First-principles data

We ran r2SCAN+D3(BJ)-ATM on a neutral Al-on-As antisite defect (AlAs) (next to 2 Al and 2 Ga) in Ga4AlP3As2 (space group Cm) (calculated in a cell of 30 atoms) (remark: doubtful: the moment doesn't fit the electron count, so bands are partly filled on this k-mesh) and found that its theoretical widest gap near the Fermi level is 0.552 eV and its theoretical gap between filled and empty levels is 0.000 eV.

We ran HSE06 on a Sn-on-Ag substitution (SnAg) in AgAlS2 (silver aluminum sulfide) (space group P3m1) (on 1 of 9 sublattice sites) and found that its theoretical widest gap near the Fermi level is 1.553 eV and its theoretical gap between filled and empty levels is 0.000 eV. In the lab, undoped AgAlS2 (I-42d) shows a band gap of 3.13 eV (single crystal, room-temperature gap).

We ran HSE06 on Bi2Si3O8Br (space group P1) (large pair separation) and found that its theoretical widest gap near the Fermi level is 2.604 eV and its theoretical gap between filled and empty levels is 2.604 eV.

When a Rb-on-Ba substitution (RbBa) in scheelite-type barium tungstate (space group I4_1/a) (on 1 of 4 sublattice sites) is calculated with PBEsol, the theoretical widest gap near the Fermi level is 4.641 eV and the theoretical gap between filled and empty levels is 0.000 eV.

When MnHfF6 (space group R-3) is calculated with DD-r2SCANH, the theoretical widest gap near the Fermi level is 9.518 eV, the theoretical gap between filled and empty levels is 9.518 eV and the largest spin moment on one atom is 4.535 μB.

We ran HSE06 on a Cl-on-S substitution (ClS) (next to 4 Cd) in CdZnSSe (space group P3m1) (6.25% Cl-doped) and found that its theoretical widest gap near the Fermi level is 1.492 eV and its theoretical gap between filled and empty levels is 0.000 eV. In experiments on Cd0.5Zn0.5S0.5Se0.5 (wurtzite, P63mc), the band gap is 2.45 eV (film, 300 K, optical transmission).

When a Sn-on-Te substitution (SnTe) in AgAlTe2 (silver aluminum telluride) (space group I-42d) (on 1 of 16 sublattice sites) is calculated with AM05, the theoretical widest gap near the Fermi level is 0.516 eV and the theoretical gap between filled and empty levels is 0.448 eV. In the lab, undoped AgAlTe2 (chalcopyrite, I-42d) shows a band gap of 2.27 eV (300 K).

We ran HSE06 on an O-on-F substitution (OF) (site 4 of 6) in InCrBF6 (space group P1) (8.33% O-doped) and found that its theoretical widest gap near the Fermi level is 1.213 eV, its theoretical gap between filled and empty levels is 0.727 eV, its net spin moment of the cell is 7 μB and its largest spin moment on one atom is 3.623 μB.

When an As-on-Se substitution (AsSe) (next to 2 Al) in LaAlSe3 (space group C2/m) (on 1 of 18 sublattice sites) is calculated with HSE06 (remark: doubtful), the theoretical widest gap near the Fermi level is 0.956 eV.

We ran HSE06 on double perovskite strontium aluminum tantalate and found that its theoretical widest gap near the Fermi level is 5.230 eV and its theoretical gap between filled and empty levels is 5.230 eV.

We ran DD-RSH-CAM on a neutral Tc-on-Li antisite defect (TcLi) in LiCa2TcH6 (space group Fm-3m) (calculated in a cell of 40 atoms) and found that its theoretical widest gap near the Fermi level is 3.350 eV and its theoretical gap between filled and empty levels is 3.350 eV.

We ran r2SCAN+D4 on Bi6S11I (space group P1) (mid pair) and found that its theoretical widest gap near the Fermi level is 1.369 eV and its theoretical gap between filled and empty levels is 1.369 eV.